ordered In0.5Al0.5Se (space group C2/m, monoclinic) was studied in PET-OMAD-S (machine-learned potential) (remark: without LO-TO splitting), where its highest Γ-point phonon frequency equals 430 cm^-1.
C6N4 (space group P21/c) (at 2 GPa) was studied in HSE06+D3(BJ), where its atomic volume equals 13 Å^3/atom.
In4AuPd (space group P4/mmm, tetragonal) was studied in PBEsol, where its average DOS within approximately ±0.2 eV of the Fermi level equals 0.334 states/eV per atom.
Within HSE06, InAu2Mg4 (space group R-3m, rhombohedral) is found to have a calculated energy gap of 0.0 eV.
Mg3RbKGeP4 (space group P2, monoclinic) (+1.2% [001] uniaxial strain) was studied in PBEsol, where its lowest Γ-point phonon frequency excluding acoustic modes (imaginary reported as negative) equals 51.80 cm^-1.
Within PBEsol, ZnMg2PbSeTe3 (space group Amm2, orthorhombic) is found to have a K_0 of 44 GPa.
In2PBi (space group I-42d, tetragonal) was studied in LDA, where its formation energy from the elements equals -0.1 eV per atom.
MnVZr2 (space group R-3m, rhombohedral) (cell parameters taken from Zr2VW) was studied in optB86b-vdW, where its magnetic moment per atom equals 0.0 μ_B/atom.
HgF2 (space group Pnma, orthorhombic) (+2% [100] uniaxial strain) was studied in PET-OMAD-S+D3(BJ) (machine-learned potential) (remark: without LO-TO splitting), where its highest Γ-point phonon frequency equals 378 cm^-1.
Al2MnTe4 (space group I-42m, tetragonal) (+1.12% shear, axes [001] and [110]) was studied in HSE06, where its average nearest-neighbor distance ⟨d_NN⟩ equals 2.656 Å, its shortest Te nearest-neighbour distance equals 2.640 Å and its maximum first-shell Te–neighbour separation r_max equals 2.760 Å.
Within r2SCAN, Sn3AuBa (space group I4mm, tetragonal) is found to have a ρ_ph(300 K) in the ab plane of 14.64 μΩ·cm, a 300 K lattice-scattering resistivity along c of 79.45 μΩ·cm, an electron-phonon coupling constant λ of 0.312 and an electronic mean free path at T = 300 K of 12.80 nm.
VAlO4 (space group F-43m, cubic) was studied in SCAN+rVV10, where its formation energy from the elements equals -2.9 eV per atom.
Within PET-OMat-S (machine-learned potential), WRuIr2 (space group I-4m2) is found to have an atomic volume of 15 Å^3/atom.
ordered CdSe0.5S0.5 (space group P3m1, trigonal) ((4,4) superlattice) was studied in PBEsol (remark: doubtful: the k-mesh, or the interpolation on it, may be too coarse), where its Tr(κ_L)/3 at 300 K equals 5.237 W m⁻¹ K⁻¹, its lattice thermal conductivity perpendicular to the c axis at 300 K equals 5.598 W m⁻¹ K⁻¹, its κ_ph ∥ c at 300 K equals 4.513 W m⁻¹ K⁻¹ and its average lattice thermal conductivity of the isotopically pure crystal at 300 K equals 5.375 W m⁻¹ K⁻¹.
Within PET-OMat-S (machine-learned potential), MgTaN2 (space group I41/amd) (remark: without LO-TO splitting) is found to have a highest Γ-point phonon frequency of 568 cm^-1.
Within HSE06, ordered Sc2In0.5Al0.5 (space group P-6m2, hexagonal) is found to have a C33 of 147.6 GPa, a C44 of 51.01 GPa, an isotropic Poisson ratio (VRH) of 0.258, a polycrystalline P-wave velocity of 5.692 km s⁻¹, a transverse elastic wave velocity in the polycrystal of 3.250 km s⁻¹ and a θ_D from the mean sound velocity of 382.3 K.
2H beta-GaSe (-0.75% [1-100] uniaxial strain) was studied in PET-OMat-S+D3(BJ) (machine-learned potential), where its lowest Γ-point phonon frequency excluding acoustic modes (imaginary reported as negative) equals 18.23 cm^-1.
KCs2OI (space group P4/mmm, tetragonal) was studied in PBEsol, where its Voigt–Reuss–Hill shear modulus equals 10.49 GPa, its Young's modulus E in the Hill approximation equals 26.35 GPa, its C11 equals 35.23 GPa, its C12 equals 6.26 GPa and its C13 equals 10.37 GPa.
MgO (space group P3m1, trigonal) was studied in HSE06, where its atomic volume equals 12 Å^3/atom. When MgO (Fm-3m) is measured, the volume is 9.44 Å³/atom (diffraction).
AuCs4Cl3 (space group Pm-3m, cubic) was studied in LDA, where its highest phonon frequency at q = 0 for the cell used in the calculation equals 114.9 cm^-1, its isotropic Poisson ratio (VRH) equals 0.323, its polycrystalline P-wave velocity equals 2.479 km s⁻¹, its transverse elastic wave velocity in the polycrystal equals 1.268 km s⁻¹ and its θ_D from the mean sound velocity equals 125.0 K.
Within HSE06, SnSr3Li4GeN6 (space group Cm, monoclinic) is found to have a mean bond length at the Ge site for 4-fold coordination of 1.908 Å and a mean bond length at the Sn site for 4-fold coordination of 2.078 Å.
Zn2SrBa3As2Sb2 (space group Pm, monoclinic) was studied in HSE06, where its atomic volume equals 35 Å^3/atom.
Within PBEsol, AlTaTiC (space group P-6m2, hexagonal) is found to have an electrical resistivity at 300 K of 20 μΩ·cm.
Within rev-vdW-DF2, TaTi3CN (space group Cm) is found to have an average DOS within approximately ±0.2 eV of the Fermi level of 0.743 states/eV per atom.